First-principles data

With r2SCAN+U, we obtain for rhombohedral CoSnF$_{6}$ (space group R$\bar{3}$) a volume of 13.4 Å³ per atom. Experimentally, it has a volume of 13.65 Å³/atom (diffraction). Calculations on monoclinic Bi$_{3}$Ga$_{2}$Te$_{3}$Br$_{9}$ (space group C2/m) (nonmagnetic calculation) with r2SCAN+D4 yield a volume of 37.0 Å³ per atom. Calculations on triclinic Rb$_{5}$TlO$_{4}$ (space group P$\bar{1}$) with r2SCAN yield a volume of 22.4 Å³ per atom. With r2SCAN+U+rVV10, we obtain for ilmenite-type MnSnO$_{3}$ a volume of 12.0 Å³ per atom. As measured, it has a volume of 12.02 Å³/atom (diffraction).